DFT results

| Crystal | Space group | Method | Result | measured |
|---|---|---|---|---|
| Ca7Sc2O10 | Cmcm, no. 63 | hybrid DFT (HSE06) | theoretical least direct gap 5.15 eV | - |
| Ba3HgSnSe2S2F4 | C222_1, no. 20 | hybrid DFT (HSE06) | theoretical least direct gap 2.50 eV; theoretical band gap with spin-orbit coupling 2.40 eV | - |
| Mg2SnSe4 | Pnma | hybrid DFT (HSE06) | theoretical least direct gap 2.37 eV | - |
| LaCuMgS3 | Cmcm | hybrid DFT (HSE06) | theoretical least direct gap 2.26 eV | - |
| Zn2GeTe4 | I-42m | hybrid DFT (HSE06) | theoretical least direct gap 1.62 eV; theoretical band gap with spin-orbit coupling 0.86 eV | - |
| MgHgZn2Te4 | I-42m | hybrid DFT (HSE06) | theoretical least direct gap 1.88 eV; theoretical band gap with spin-orbit coupling 1.58 eV | - |
| FeMoO4 (iron(II) molybdate) | P-1, no. 2 | r2SCAN+U | theoretical least direct gap 1.33 eV | - |
| Na6O2Te | Pbam, no. 55 | hybrid DFT (HSE06) | theoretical least direct gap 2.06 eV; theoretical band gap with spin-orbit coupling 1.97 eV; density 2.66 g/cm³; energy above competing phases 28 meV/atom | - |
| Ra2PO2N2H | P2_12_12_1, no. 19 | hybrid DFT (HSE06) | theoretical least direct gap 4.42 eV | - |
| HfO2 (hafnium dioxide) | C2/m, no. 12 | hybrid DFT (HSE06) | theoretical least direct gap 6.90 eV | HfO2 (monoclinic, P21/c): smallest direct gap = 5.61 eV (powder, 300 K, diffuse reflectance) |
| B2PoF6 | P3_1, no. 144 | hybrid DFT (HSE06) | theoretical least direct gap 2.29 eV | - |
| Li3CdAsSe | R-3m, no. 166 | hybrid DFT (HSE06) | theoretical least direct gap 1.78 eV | - |